First-principles data

1. Mo1 Nb1 Se4, ultrathin sheet, under an in-plane biaxial strain of +0.8%: DFT-PBEsol work function 5.54 eV
2. silica in Pna21, No. 33: DFT-PBEsol static dielectric constant 3.9 [lab value: SiO2 (amorphous): static permittivity 3.9 (298 K)]
3. Ni2CuAl3 in P4mm, +1.6% uniaxial strain along [001]: DFT-PBEsol volume 12.5 Å³/atom
4. Ag2 Au1 Sn3 in Fmm2, No. 42, uniaxially strained by -3% along [100], zero transverse strain: DFT-PBEsol (remark: doubtful) energy relative to the unstrained cell 8.588 meV/atom
5. Mn1 Ni6 Pt1 in P4/mmm, No. 123: DFT-PBEsol density of states within about 0.2 eV of the Fermi level 1.564 states/eV per atom, spin polarisation near the Fermi level -32.09 %, largest spin moment on one atom 3.098 μB
6. w-BN in P63mc, +2% biaxial strain in the (11-20) plane: DFT-PBEsol strain normal to the (11-20) plane -0.383 %
7. Mg1 O2 Sn1 in P4mm, No. 99, at 4 GPa: HSE06@PBE calculated band gap 1.60 eV
8. Hf1 Si4 V3 in Pmm2, No. 25: WC density of states within about 0.2 eV of the Fermi level 0.616 states/eV per atom
9. L12 TaRh3: DFT-PBEsol volume 14.2 Å³/atom [lab value: volume 14.38 Å³/atom (diffraction)]
10. alpha-Fe2O3 in R-3c: MACE-MPA-0 (machine-learned potential) volume 10.9 Å³/atom [lab value: volume 10.06 Å³/atom (diffraction)]
11. Mg2 O6 Ti1 Zr1 in P4mm, No. 99: SCAN (remark: doubtful: it includes the strain energy of another functional's geometry) formation energy -3.09 eV/atom
12. indium monosulfide, ultrathin sheet, constrained to the InSe lattice: DFT-PBEsol electron affinity 4.01 eV
13. C5 Ta4 in I4/m, No. 87, (001) in-plane biaxial strain of -2%: SevenNet-l3i5 (machine-learned potential) volume 11.9 Å³/atom
14. CSi3O8 in C2: DFT-PBE density 2.534 g/cm³, mean distance to the nearest neighbour 1.529 Å, lattice constant a 6.666 Å, lattice constant b 6.660 Å, lattice constant c 6.622 Å, β of the conventional cell 90.30 °
15. MoMnCoAl in P-43m: DFT-PBE volume 12.7 Å³/atom
16. ordered Hg0.5Zn0.5S in P3m1, No. 156: PBE+D3(BJ) hole mass (harmonic mean over directions) 0.199 m_e, shear modulus (Hill average) 20.83 GPa, Young's modulus (Hill average) 56.32 GPa, elastic constant C11 86.05 GPa, elastic constant C12 48.76 GPa